First-principles data

Q: What does DFT-PBEsol give for an atomically thin sheet of WReTe<sub>4</sub>?
A: The average DOS within approximately ±0.2 eV of the Fermi level is 0.342 states/eV per atom.

Task: estimate the DFT (LDA) result for an atomically thin sheet of C (+1.5% uniaxial strain in its plane, at right angles to a shortest lattice vector).
Answer: ionization potential (IP) 4.5 eV

Q: What does DFT-PBE give for In<sub>4</sub>N<sub>3</sub>As in No. 38?
A: The computed band gap is 0.0 eV.

Task: estimate the DFT-PBE result for rock-salt CdTe in Fm-3m.
Answer: volume per atom 29 Å³ per atom
In experiments on CdTe (F-43m), the volume is 34.01 Å³/atom (diffraction).